PBEsol run on tetragonal ZnEu2Ge2OS6 in No. 113 finished: lattice constant a = 9.260 Å, unit-cell parameter c = 6.037 Å; vs lab value: a = 9.397, c = 6.159 Å (powder XRD)
r²SCAN+D4 run on orthorhombic BaV2O8Se in No. 62 finished: lattice constant a = 13.935 Å, unit cell dimension b = 5.359 Å, unit-cell parameter c = 8.954 Å; vs lab value: a = 13.929, b = 5.379, c = 8.985 Å (296 K, diffraction, on the paper's own axes)
BLYP run on ThSi2-type BaGe2 in I41/amd finished: lattice constant a = 4.948 Å, unit-cell parameter c = 15.219 Å; vs lab value: a = 4.755, c = 14.73 Å (alpha-ThSi2 type, high-pressure phase, X-ray diffraction)
PBE run on argyrodite-type Ag8SiS6 in No. 33 (remark: it relaxed far from the starting structure) finished: lattice constant a = 15.179 Å, unit cell dimension b = 7.596 Å, unit-cell parameter c = 10.692 Å; vs lab value: a = 15.058, b = 7.436, c = 10.541 Å (298 K, powder XRD, on the paper's own axes)